Q: What does r²SCAN+rVV10 give for the (0001) surface of AlGaS3 in R-3m?
A: The semilocal ionisation energy is 7.61 eV and the semilocal electron affinity is 5.39 eV.

Q: What does DFT (r2SCAN) give for SrHCl (strontium hydride chloride) in P4/nmm?
A: The volume is 19.6 Å³/atom.
In experiments on it, the volume is 19.50 Å³/atom (diffraction).

Q: What does our DFT code (r²SCAN) give for SnS grown at 450 °C (anion share 1) with Na at a doping level of 10^19.7 cm⁻³?
A: The log10 of the holes per cm³ is 20.00, the log10 of the compensating charge per cm³ is 13.2 and the supersaturation is -0.208 eV.

Task: estimate the VASP (PBEsol with hybrid band edges) result for AlN grown at 1400 °C (anion share 0.77) with Mg at a doping level of 10^16 cm⁻³.
Answer: acceptor level 1.22 eV

Q: What does DFT (r2SCAN) give for Ba2Cu3O6Ta in P6_3/mcm?
A: The energy of formation is -2.16 eV/atom.

Q: What does DFT (r2SCAN) give for AcAlPd2 in Pnma?
A: The volume is 21.3 Å³/atom.

Task: estimate the hybrid DFT (HSE06) result for ClCu3I2 in Cc.
Answer: calculated least direct gap 2.56 eV

Task: estimate the DFT (r2SCAN) result for the (100) surface of LaRhGe3 in I4mm.
Answer: surface energy 1.03 J/m2

Task: estimate the PBE perturbation theory for the electronic part and Born charges, with r²SCAN-D4 force constants result for TON-framework SiO2 containing 12 –CH2– bridges.
Answer: static permittivity 3.83

Q: What does VASP (PBE-TS) give for CAN-type AlPO4 at 440 K and 3 bar (SF6 alone)?
A: The barrier through the crystal is 1.05 RT.

Q: What does DFT (r2SCAN) give for the (410) surface of BaLi2O2 in Pnma?
A: The surface energy is 0.59 J/m2.

Q: What does PET-MAD, on a structure that it relaxed and DFT didn't give for the (121) surface of AuBiPd8 in P4/m?
A: The adsorption energy of O by a learned potential, which relaxed the structure is 1.22 eV, the adsorption energy of OH by a learned potential, which relaxed the structure is 0.30 eV and the adsorption energy of O less that of OH by a learned potential, which relaxed the structure is 0.92 eV.

Task: estimate the r²SCAN+rVV10 result for Ag2HgI4 (silver tetraiodomercurate) in I-4.
Answer: volume 36.3 Å³/atom
In the lab, Ag2HgI4 (I-4) shows a volume of 36.01 Å³/atom (diffraction).

Q: What does our DFT code (PBEsol) give for SiC: 4H-SiC with 3 N added and 1 C removed, structure cfcb77?
A: The energy from the start is -1.53 eV.

Task: estimate the hybrid DFT (HSE06) result for KAuO2 (potassium aurate) in Pmmm.
Answer: calculated band gap 2.88 eV

Q: What does hybrid DFT (HSE06) give for AgCs2H4Na in I-4?
A: The calculated band gap is 3.64 eV.

Task: estimate the DFT (r2SCAN) result for the (110) surface of Ca2NdMg4Ge4 in Immm.
Answer: work function 2.23 eV

Task: estimate the DFT code (r²SCAN) result for ZnSe, doped with 10^20.7 cm⁻³ N, grown at 600 °C with anion share 0 and 10^0 bar of hydrogen.
Answer: log10 of the holes per cm³ 17.82, log10 of the solubility per cm³ 19.48 and supersaturation 0.213 eV

Task: estimate the r²SCAN+rVV10 result for LaPtPb in P-62m.
Answer: net moment 0.00 μB/atom

Task: estimate the VASP (PBEsol with hybrid band edges) result for GaAs grown at 800 °C (anion share 0.6) with Mg at a doping level of 10^18.5 cm⁻³.
Answer: log10 of the holes per cm³ 18.50, acceptor level 0.0203 eV, log10 of the compensating charge per cm³ 15.67, log10 of the solubility per cm³ 18.70 and supersaturation -0.0856 eV

Q: What does r²SCAN+rVV10 give for the (221) surface of L12 Pt3Sn?
A: The surface energy is 1.90 J/m2.

Task: estimate the VASP (PBEsol) result for GaAs grown at 1000 °C (anion share 0.7) with Zn at a doping level of 10^20.56 cm⁻³.
Answer: log10 of the solubility per cm³ 20.94 and supersaturation -0.283 eV

Task: estimate the r²SCAN, against HSE06's band edges result for Ba_Cs in tetragonal cesium pertechnetate.
Answer: defect's donor level, below the conduction-band bottom 1.52 eV and defect's deepest level, from the nearer band edge 1.52 eV

Q: What does our DFT code (r²SCAN) give for Pd(100)|MgO|NiO|MgO at −0.2% strain?
A: The work function is 3.24 eV, the ordering energy is 82.8 meV, the film's stress is -19.0 N/m and the work of separation is 1.02 J/m².